CHGNet 0.3.0+D3(BJ) (machine-learned potential) gives GaS [R-3m, rhombohedral] an atomic volume of 20.8 A^3/atom. In the lab, GaS (P63/mmc) shows a volume of 21.57 Å³/atom (diffraction).
PET-OMAD-S (machine-learned potential) gives Ga2AlB2P5 [R3m] (+1% uniaxial strain along [0001]) an atomic volume of 16.6 A^3/atom.
PBEsol predicts that Lu3PdNi2 [P4/mmm, tetragonal] has an atomic volume of 17.9 A^3/atom.
HSE06 predicts that Li2MgTiS4 [I-4, tetragonal] has an atomic volume of 21.4 A^3/atom.